Calculated properties

Br2MgMoTe2 (P3m1) was studied in r2SCAN meta-GGA, where its separation ΔE between the top valence band and the next lower band at the hole band edge equals 1.69 eV, its smallest splitting between the lowest and next conduction bands near the conduction band minimum equals 1.02 eV, its smallest energy separation to the next band among states near the valence band maximum equals 0.85 eV and its average in-plane hole effective mass (r2SCAN) equals 0.71 m_e. α-BMo (non-spin-polarized) was studied in r2SCAN meta-GGA, where its formation energy per atom equals -0.53 eV atom⁻¹. In experiments on BMo (I41/amd), the formation enthalpy is -104 kJ/mol (at 298 K). Within optB86b-vdW, ITe (Cm) is found to have a cell volume per atom of 36.8 Å3/atom. In the lab, ITe (P-1) shows a volume of 38.41 Å³/atom (diffraction). Within GW (G0W0 from r2SCAN), Cl3HS3Zr2 (Cm) is found to have a theoretical band gap E_g of 3.83 eV. Cu2Ga2STe3 (C2) was studied in r2SCAN with spin-orbit coupling, where its energy separation between the valence-band maximum and the split-off band in r2SCAN equals 0.388 eV, its VBM spin splitting (r2SCAN) equals 8 meV, its r2SCAN-calculated Rashba SOC parameter α of the VB edge equals 0.53 eV Å, its proportion of spin along one axis at the top of the valence band (r2SCAN meta-GGA) equals 77 % and its overall uniaxial spin fraction at the valence band maximum in r²SCAN equals 74 %. Within r2SCAN+rVV10, FNZn2 (Pmc2_1) is found to have a theoretical band gap E_g of 1.43 eV. In the lab, FNZn2 (phase not stated) shows a band gap of 2.8 eV. NbS3-I (P-1) was studied in r2SCAN+rVV10, where its cell volume per atom equals 19.2 Å3/atom. OSSn2 (P4/nmm) was studied in r2SCAN+rVV10, averaged at 300 K, where its direction-averaged hole mass equals 0.93 m_e. Within HSE06 hybrid DFT, Lu2SnSe4 (lutetium tin selenide) (Fd-3m) is found to have a theoretical band gap E_g of 1.74 eV. GeO6PbTe (P312) was studied in r2SCAN meta-GGA, where its optical dielectric constant calculated with r2SCAN equals 4.07. Within at 0 K, r2SCAN, ZnVO2(PO4) (P1) is found to have a largest clamped electro-optic coefficient of 8.30 pm/V, a clamped n³r along the optimal direction of 44.0 pm/V and a maximum ratio of clamped n³r to the dielectric constant in the field direction of 7.07 pm/V. PbS2 (lead sulfide) (I4/mcm) was studied in r2SCAN+rVV10, where its net spin moment equals 0.00 μB per atom. Within HSE06 hybrid DFT, SrZnO2 (Pnma) is found to have a cell volume per atom of 13.8 Å3/atom. In the lab, SrZnO2 (Pnma) shows a volume of 13.90 Å³/atom (diffraction). La2YbTh intermetallic (P4/mmm) was studied in isotropic Eliashberg theory in PBEsol, where its T_c (isotropic Migdal–Eliashberg) equals 3.6 K. Cu3GaS4 (copper gallium sulfide) (I-42m) was studied in r2SCAN meta-GGA, where its net spin moment equals 0.00 μB per atom. Within r2SCAN meta-GGA, Ga2N2OSr3 (I4/mmm) is found to have a formation energy per atom of -1.28 eV atom⁻¹.